Be6Nb2VN9 (P1) by DFT (r2SCAN) => volume per atom 9.3 Å^3/atom
CsPd2P2 (Cmcm) by DFT (PBEsol) => volume per atom 24.0 Å^3/atom
ThPd3 (Pm-3m) by DFT (PBE) => volume per atom 18.8 Å^3/atom
MnOsF6 (R-3) by r²SCAN+U => volume per atom 13.5 Å^3/atom
Y5Mo2O12 (C2/m) by DFT (PBE) => volume per atom 13.4 Å^3/atom [experiment: volume = 13.10 Å³/atom (diffraction)]
NdAu2In (Cmcm), no spin by DFT (PBE) => volume per atom 23.7 Å^3/atom [experiment: NdAu2In (Fm-3m): volume = 21.71 Å³/atom (diffraction)]
matlockite-type europium oxide chloride by DFT (r2SCAN) => volume per atom 17.8 Å^3/atom [experiment: volume = 17.54 Å³/atom (diffraction)]
Sn2B2O3Te2 (P3), spin-restricted by r²SCAN+rVV10 => volume per atom 22.8 Å^3/atom
Cs2KScCl6 (R3) by r²SCAN+rVV10 => volume per atom 34.1 Å^3/atom
Li4Ag2F11 (P1) by DFT (r2SCAN) => volume per atom 11.9 Å^3/atom
LiBeH3 (C2/c) by DFT (r2SCAN) => volume per atom 7.8 Å^3/atom [experiment: LiBeH3 (Pnma): volume = 6.30 Å³/atom (diffraction)]
Cs2Pa(O2)F5 (P1) by r²SCAN+rVV10 => volume per atom 18.5 Å^3/atom
kyawthuite (bismuth antimonate) by DFT (PBE) => volume per atom 13.8 Å^3/atom [experiment: volume = 12.86 Å³/atom (293 K, diffraction)]
Si(NH3)H2I2 (Pmn21) by r²SCAN+D4 => volume per atom 20.1 Å^3/atom
RbAuBr3 (C2/m) by DFT (r2SCAN) => volume per atom 34.0 Å^3/atom [experiment: volume = 33.93 Å³/atom (diffraction)]
Ba3SbI3 (Pm-3m) by r²SCAN+rVV10 => volume per atom 48.5 Å^3/atom
lutetium oxide hydroxide (Pnma) by hybrid DFT (HSE06) => volume per atom 10.5 Å^3/atom
rhombohedral indium zinc sulfide by HSEsol => volume per atom 22.4 Å^3/atom [experiment: volume = 22.65 Å³/atom (diffraction)]
LuPtSn (P-62m) by DFT (r2SCAN) => volume per atom 20.8 Å^3/atom
Y2CuO2Se2 (P-4m2) by DFT (PBE) => volume per atom 18.3 Å^3/atom
NiAs-type PtSb (P63/mmc) by DFT (PBE) => volume per atom 21.5 Å^3/atom [experiment: volume = 20.20 Å³/atom (diffraction)]
YCoB (P4/nmm) by DFT (PBE) => volume per atom 15.8 Å^3/atom
Ca2LaAl4B12 (P4/mmm) by DFT (PBE) => volume per atom 12.9 Å^3/atom
Ca3B2N4 (Immm), spin-restricted by DFT (r2SCAN) => volume per atom 13.6 Å^3/atom
Fe2SnI8 (C2/m) by r²SCAN+rVV10 => volume per atom 40.3 Å^3/atom
HoPt4Au2Hg (I4/mmm) by vdW-DF3-opt2 => volume per atom 17.3 Å^3/atom
Cs3YF6 (R-3c) by DFT (r2SCAN) => volume per atom 24.0 Å^3/atom [experiment: Cs3YF6 (I4/mmm): volume = 23.21 Å³/atom (diffraction)]
NaLi2FeF6 (P-31c) by r²SCAN+U => volume per atom 11.4 Å^3/atom
Li4Ba3Sb4 (Immm) by r²SCAN+rVV10 => volume per atom 28.6 Å^3/atom
CaN (C2/m) by hybrid DFT (HSE06) => volume per atom 17.7 Å^3/atom
double perovskite Ba2YBiO6 by r²SCAN+rVV10 => volume per atom 15.8 Å^3/atom [experiment: volume = 15.73 Å³/atom (diffraction)]
B3As (R3) by DFT (r2SCAN) => volume per atom 10.9 Å^3/atom